According to r2SCANh, orthorhombic SiSe2 (Ibam) has a calculated smallest direct gap of 3.10 eV.
At the HSEsol level, monoclinic NaNiO2 shows a calculated smallest direct gap of 2.50 eV.
At the B3LYP level, columbite-type CaNb2O6 shows a calculated smallest direct gap of 5.70 eV.
According to QSGW with the vertex, defect chalcopyrite HgIn2Se4 (cell and ions relaxed in r2SCAN+rVV10) has a calculated smallest direct gap of 1.79 eV. In experiments on it, the band gap is 1.45 eV.
According to G0W0 from HSE06, Sr2SnSe5 (P21212, orthorhombic) (cell and ions relaxed in r2SCAN+rVV10) has a calculated smallest direct gap of 2.26 eV.
At the HSE level, mullite-type Bi2Fe4O9 (cell and ions relaxed in r2SCAN+U) shows a calculated smallest direct gap of 3.59 eV. In the lab, Bi2Fe4O9 (Pbam) shows a smallest direct gap of 2.8 eV (film, optical).
According to r2SCANh, xenotime YPO4 (I41/amd) (on the r2SCAN structure) has a calculated smallest direct gap of 7.77 eV. Experiment gives it an optical gap of 8.55 eV (powder, 7 K, exciton peak in VUV luminescence excitation spectrum).
At the vdW-DF-cx level, CsGdZnTe3 (Cmcm, orthorhombic) shows a calculated smallest direct gap of 0.94 eV. When it is measured, the band gap is 2.13 eV (single crystal, single-crystal optical absorption).